Computed values

Calculations on AgAuAl2Se4 (I-4) (on the lattice of AgAuGa2Se4) with LDA yield a calculated smallest direct gap of 0.463 eV. With HSE, we obtain for GeSi5 (Imm2) a calculated smallest direct gap of 1.666 eV. Calculations on Mg3 Se4 Sn1 (No. 65) with M05-2X yield a calculated smallest direct gap of 4.275 eV. With HSE, we obtain for Au1 Cl1 O2 Sr2 (No. 166) (lattice fixed to that of Sr$_{2}$AuO$_{2}$Br) a calculated smallest direct gap of 4.004 eV. With optB88-vdW, we obtain for Ag1 H2 I4 Rb1 (No. 23) a calculated smallest direct gap of 2.885 eV. With RS-DDH, we obtain for Hf1 Pt1 Si1 (No. 216) (at p = 10 GPa) a calculated smallest direct gap of 2.576 eV. Calculations on Cu3 Sc3 Se8 Si1 (No. 81) (under biaxial strain of -3.6% in the (001) plane) with r2SCANh yield a calculated smallest direct gap of 2.374 eV. Calculations on Ge5 S2 Sn1 Te4 (No. 8) with HSE yield a calculated smallest direct gap of 0.784 eV. Calculations on ordered Cd$_{0.5}$Zn$_{0.5}$S (No. 115) ([001] axis strained by +1.6%, remaining dimensions unchanged) with GGA-PBEsol yield a calculated smallest direct gap of 1.287 eV. Calculations on Au1 Ba2 Bi1 (No. 225) with rSCAN yield a calculated smallest direct gap of 1.032 eV. Calculations on I2 S1 Sr2 (No. 164) with HSE06+D3 yield a calculated smallest direct gap of 4.476 eV. With HSE06+D3(BJ), we obtain for CdI2-type hafnium diselenide (strained +3.6% in shear between [1-100] and [11-20]) a calculated smallest direct gap of 1.957 eV. When unstrained HfSe2 (1T, P-3m1) is measured, the smallest direct gap is 2.02 eV (reflectivity).